Compound; Space group; System; Functional; Remark; Result; experiment
Al7P2AsSb4; R3m; point defect Ge_Sb (site 1 of 4), 1 in 16; LDA; doubtful: the moment doesn't fit the electron count, so bands are partly filled on this k-mesh; "net spin magnetic moment per cell 0.544 μB; largest single-site spin moment (m_max) 0.090 μB"; -
SnY2Te4(001) surface; C2/m; 13.5 Å film; HSE06; -; CBM depth below vacuum 4.31 eV; -
InAuAs2; C2/m; -; HISS; -; "average DOS within approximately ±0.2 eV of the Fermi level 0.185 states/eV per atom; Fermi velocity averaged over the Fermi surface 10.59 10⁵ m/s"; -
Nb4Sn3; I4/mmm; neutral Nb vacancy (10-fold site), 35-atom cell, Nb-rich; r2SCAN+SOC; doubtful: it includes the strain energy of another functional's geometry; formation energy E_f 1.95 eV; -
ZnCu2SiSSe3; P1; point defect V_Se^{0} (site 1 of 2), 40-atom cell, from the pure elements; HSE06; doubtful: it includes the strain energy of another functional's geometry; formation energy E_f 3.11 eV; -
BeNa2GeCl6; R3; -; MACE-MPA-0 (machine-learned potential); -; "elastic modulus C44 4.42 GPa; highest Gamma-point phonon wavenumber of the calculated cell 693.0 cm⁻¹; Poisson's ratio (Voigt–Reuss–Hill average) 0.332; longitudinal sound velocity v_l (polycrystalline) 3.205 km/s; transverse elastic wave velocity in the polycrystal 1.607 km/s; θ_D from the mean sound velocity 178.8 K"; -
Ta2MoFe; Fm-3m; (110) surface, 6.6 Å film; r2SCAN; doubtful; work function Φ 4.68 eV; -
Mg3RhPt2; P-3m1; Cd substituting for Mg (next to 4 Pt and 4 Rh), 1 in 24; PBEsol; -; ΔE_sub 0.89 eV; -
Ag2AuMg3; -; (101) film, about 9 Å thick ({310} on the underlying cubic axes), with Cu for the outermost Ag; PBEsol; -; "average nearest-neighbor distance 2.724 Å; thickness between the outermost atoms 8.029 Å; substituent–host nearest-neighbor distance in the film 2.570 Å"; -
Sc4SbBi3; P2/c; point defect Pb_Sc (next to 5 Bi and 1 Sb), 6.25% Pb; r2SCAN; -; average DOS within approximately ±0.4 eV of the Fermi level 0.184 states/eV per atom; -
InAlCuAuTe4; C2; -; r2SCAN; -; alloy formation enthalpy from the I-4 parent compounds AuCuIn2Te4 and AuCuAl2Te4 5.708 meV atom⁻¹; -
Cd3HgSeTe3; Cm; (010) surface, 11.3 Å film; HISS; -; CBM depth below vacuum 4.06 eV; -
Sn6SiGe3; Imm2; -; HSE06; -; "average DOS within approximately ±0.4 eV of the Fermi level 0.057 states/eV per atom; alloy formation enthalpy from the Imma parent compounds Sn3Si2 and Sn3Ge2 2.903 meV atom⁻¹"; -
CuAg8(0001) surface; R-3; 6.9 Å film; HSE06; doubtful; work function Φ 4.38 eV; -
AlNiSc2; -; (110) film, about 9 Å thick, with Ga for the outermost Al; HSE06; -; work function Φ 3.58 eV; -
Ca3IrIn3Ge2; P-62m; (10-10) surface, 19.0 Å film; r2SCAN; -; surface formation energy 0.95 J/m2; -
Al2Pt8Rh(001) surface; C2/m; 11.8 Å film; r2SCAN; -; surface formation energy 1.89 J/m2; -
VN; I4_1md; point defect Pb_V, 1 in 18; PBEsol; doubtful: the moment doesn't fit the electron count, so bands are partly filled on this k-mesh; theoretical gap between the highest occupied and lowest unoccupied levels 0.000 eV; -
PdSiGe2P2; P1; -; HSE06; -; E_form -0.25 eV/atom; -
Ti4CP2N; P-3m1; (11-20) surface, 7.8 Å film; vdW-DF3-opt2; doubtful: it includes the strain energy of another functional's geometry; surface formation energy 2.45 J/m2; -
GaS; Cm; -; LDA; -; atomic volume 20.7 Å3/atom; GaS (P63/mmc): volume 21.57 Å³/atom (diffraction)
CaOF; C2/m; point defect Cl_O, 1 in 8; rMS-RPBEl; -; "net spin magnetic moment per cell 1 μB; largest single-site spin moment (m_max) 0.646 μB"; -
L12 Fe3Ga; Pm-3m; Zr substituting for Ga, 1 in 8; PBEsol+DMFT; -; "largest lasting magnetic moment of any d shell in the paramagnetic regime 1.687 μB; largest unscreened (instantaneous) d-shell local moment 2.268 μB"; -
Al3Ga2CuY3; P-62m; -; MACE-MPA-0 (machine-learned potential); -; E_form -0.60 eV/atom; -
purple plague (Al2Au); Fm-3m; point defect Na_Al, 1 in 32; TASK; doubtful; average DOS within approximately ±0.4 eV of the Fermi level 0.309 states/eV per atom; -
InCu4Au; F-43m; -; TASK; -; average DOS within approximately ±0.4 eV of the Fermi level 0.303 states/eV per atom; -
Ga2ZnMgSr; I-4m2; -; HISS; -; average DOS within approximately ±0.4 eV of the Fermi level 0.351 states/eV per atom; -
ZrHf3O2; Imma; -; HSE06; -; theoretical band gap 0.00 eV; -
Zn2SSe; P1; point defect Se_S^{0} (site 2 of 3), 36-atom cell, from the pure elements; r2SCAN+D4; doubtful: it includes the strain energy of another functional's geometry; formation energy E_f 0.34 eV; -
AgMo6(010) surface; Fmmm; 6.6 Å film; PBEsol; -; surface formation energy 2.76 J/m2; -
RuCeAsO(100) surface; P4/nmm; 4.1 Å film; PBEsol; -; surface formation energy 1.45 J/m2; -
BaAg7Zn5; Cm; -; HSEsol; -; average DOS within approximately ±0.4 eV of the Fermi level 0.321 states/eV per atom; -